First-principles data

compound & space group & case & method & remark & result & measured \\
\hline
Al$_{4}$CdAs$_{4}$Te & #160 & - & PET-OMAD-S (machine-learned potential) & - & frequency of the lowest Γ-point optical mode (negative values denote imaginary frequencies) 27.36 1/cm & - \\
Al$_{2}$FeMn & #225 & - & WC & - & DOS near E$_{F}$ (about ±0.2 eV) 1.147 states/eV per atom; mean magnitude of the group velocity on the Fermi surface 2.206 10⁵ m/s; spin polarization around the Fermi energy -83.52 %; highest spin magnetic moment among all atomic sites 2.072 μB & - \\
Pd$_{2}$Co$_{3}$La & #65 & -2% uniaxial deformation along [010] & PBEsol+DMFT & - & maximum PM-phase persistent d-shell moment 1.229 μB; largest instantaneous d-shell moment m$_{inst}$ 1.729 μB; quasiparticle mass enhancement factor m*/m$_{b}$ 3.466 & - \\
MoHf & #227 & - & DFT-HSE06 & - & frequency of the lowest Γ-point optical mode (negative values denote imaginary frequencies) 116.6 1/cm & - \\
IrRu$_{5}$CrTi & #38 & under an applied pressure of 16 GPa & TM & - & DOS near E$_{F}$ (about ±0.2 eV) 0.982 states/eV per atom & - \\
1T-TiSe2 & P-3m1 & +2.4% uniaxial strain along [1-100] & vdW-DF3-opt1 & - & mean atomic volume 21 A^3/atom & unstrained TiSe2 (P-3m1): volume = 21.80 Å³/atom (diffraction) \\
Cl6 Mn1 Na2 Sn1 & R3 & - & DFT-r2SCAN & - & enthalpy of formation -1.6 eV/atom & - \\
BiSbS$_{2}$Te & #10 & - & optB86b-vdW & doubtful & hole effective mass m$_{h}$* harmonically averaged over directions 0.508 mₑ & - \\
Al$_{3}$GaInN$_{5}$ & #160 & (0001) in-plane biaxial strain of +3% & DFT-r2SCAN & without LO-TO splitting & ω$_{max}$(Γ) 833 1/cm & - \\
Cu$_{2}$PbSrAs$_{2}$ & #164 & - & HSE12 & doubtful & theoretical energy band gap 0.2 eV & - \\
Ga$_{2}$NbTi & #123 & - & DFT-HSE06 & - & DOS near E$_{F}$ (about ±0.2 eV) 0.353 states/eV per atom; mean magnitude of the group velocity on the Fermi surface 6.746 10⁵ m/s & - \\
Sr$_{3}$Mg$_{3}$As$_{4}$P$_{2}$ & #189 & - & MACE-MPA-0 (machine-learned potential) & without LO-TO splitting & ω$_{max}$(Γ) 336 1/cm & - \\